DFT results

Task: estimate the PET-OMAD-S+D3(BJ) (machine-learned potential) result for B₂NP (P6̄m2).
Answer: volume per atom 13.1 A^3/atom

Task: estimate the PET-OMat-S (machine-learned potential) result for Sr2FeSO6 (Fm-3m).
Answer: volume per atom 11.3 A^3/atom

Q: What does SevenNet-l3i5 (machine-learned potential) give for Zr₄CdSnC₂ (P6̄m2)?
A: The volume per atom is 18.6 A^3/atom.

Q: What does r²SCAN give for Ti₂WGe₆ (C222)?
A: The volume per atom is 15.4 A^3/atom.

Q: What does rigid-ion Morse (force field) give for NiO (nickel(II) oxide) (P4₂/mmc) (+1% [100] uniaxial strain)?
A: The volume per atom is 11.9 A^3/atom.
When unstrained NiO (Fm-3m) is measured, the volume is 9.08 Å³/atom (diffraction).

Q: What does PET-MAD-S 1.6 (machine-learned potential) give for Sn₃SeTe₂ (P3̄m1)?
A: The volume per atom is 30.8 A^3/atom.

Q: What does DFT-LDA give for Ag (elemental silver) (Im3̄m)?
A: The volume per atom is 16.2 A^3/atom.
In the lab, Ag (Fm-3m) shows a volume of 17.05 Å³/atom (293 K, diffraction).

Task: estimate the GGA-PBEsol result for Co₄NiGe (P6̄m2) (under 2.5 GPa).
Answer: volume per atom 10.9 A^3/atom

Task: estimate the EAM (force field) result for TiW₅ (Cmmm).
Answer: volume per atom 16.1 A^3/atom

Q: What does EAM (force field) give for CoNi₂Fe₃ (P3m1)?
A: The volume per atom is 11.5 A^3/atom.

Q: What does GGA-PBE give for MoAs2 (C2/m)?
A: The volume per atom is 17.2 A^3/atom.
In experiments on MoAs2 (C2), the volume is 16.77 Å³/atom (diffraction).

Task: estimate the GGA-PBEsol result for FeNi₇ (Cmmm) (-2.4% [001] uniaxial strain).
Answer: volume per atom 10.4 A^3/atom

Q: What does GGA-PBEsol give for InBNAs (R3m)?
A: The volume per atom is 14.8 A^3/atom.

Q: What does SCAN give for Fe2PtPd3Ni6 (Pmm2)?
A: The volume per atom is 12.2 A^3/atom.

Q: What does PET-MAD-S 1.6 (machine-learned potential) give for hcp cadmium metal (P6₃/mmc)?
A: The volume per atom is 22.3 A^3/atom.
Experiment gives it a volume of 21.59 Å³/atom (diffraction).

Task: estimate the GGA-PBE result for HfWO₅ (Pmn2₁) (-3.6% [100] uniaxial strain).
Answer: volume per atom 14.3 A^3/atom

Task: estimate the SevenNet-l3i5 (machine-learned potential) result for Pb₂SeSO₆ (Pm).
Answer: volume per atom 16.2 A^3/atom

Q: What does MACE-MPA-0 (machine-learned potential) give for TiMoCo6 (P-6m2)?
A: The volume per atom is 11.6 A^3/atom.

Q: What does LAK give for PdNiGe₂ (Pmn2₁) ((010) biaxial strain, ε = -0.8%)?
A: The volume per atom is 15.5 A^3/atom.

Task: estimate the MACE-MPA-0+D3(BJ) (machine-learned potential) result for K2ClBr (R-3m) (-2% biaxial strain in the (0001) plane).
Answer: volume per atom 32.5 A^3/atom

Task: estimate the GGA-PBE result for CdHg₂Te₃ (C2).
Answer: volume per atom 34.2 A^3/atom

Task: estimate the GGA-PBEsol result for D0c Pt₃Al.
Answer: volume per atom 14.5 A^3/atom

Q: What does GGA-PBEsol give for TiRuNiAl (P4mm)?
A: The volume per atom is 13.1 A^3/atom.

Task: estimate the GGA-PBEsol result for TaTi₃Si₄ (Pmmm) (-1% [001] uniaxial strain).
Answer: volume per atom 14.5 A^3/atom

Task: estimate the GGA-PBEsol result for MgZnO2 (R-3m) (+2% uniaxial strain along [1-100]).
Answer: volume per atom 9.6 A^3/atom

Task: estimate the PET-OMat-S (machine-learned potential) result for Cd2HgS2Se (Imm2).
Answer: volume per atom 27.6 A^3/atom

Q: What does PET-OMAD-S+D3(BJ) (machine-learned potential) give for HgZnSe₂ (P3̄m1)?
A: The volume per atom is 23.7 A^3/atom.

Task: estimate the RPBE result for Cd3HgS2Se2 (P3m1).
Answer: volume per atom 28.8 A^3/atom

Q: What does Stillinger-Weber (force field) give for Cd₅Zn₂SSe₆ (R3m) ((101̄0) biaxial strain, ε = +4.5%)?
A: The volume per atom is 27.3 A^3/atom.

Q: What does PET-MAD-S 1.6 (machine-learned potential) give for Ga₃As₂Sb (P3m1) ((0001) biaxial strain, ε = +1%)?
A: The volume per atom is 25.2 A^3/atom.

Q: What does GGA-PBEsol give for K4CuCrS4 (I222) (-1% biaxial strain in the (001) plane)?
A: The volume per atom is 24.7 A^3/atom.

Q: What does PET-MAD-S 1.6 (machine-learned potential) give for wurtzite zinc(II) oxide?
A: The volume per atom is 11.8 A^3/atom.
When ZnO (P63mc) is measured, the volume is 11.80 Å³/atom (diffraction).